We ran DFT-r2SCAN on Ni18SiSb17 (Cm) and found that its volume is 17.0 Å³ per atom.
When tritantalum pentanitride (Ta3N5) (Cmcm, orthorhombic) is calculated with DFT-r2SCAN, the volume is 12.8 Å³ per atom. In experiments on it, the volume is 12.82 Å³/atom (diffraction).
When Sr3CaSe4 (Cmmm, orthorhombic) is calculated with r2SCAN+rVV10, the volume is 29.3 Å³ per atom.
We ran DFT-PBEsol on Zr4SnB2N2 (P63mc, hexagonal) and found that its volume is 13.4 Å³ per atom.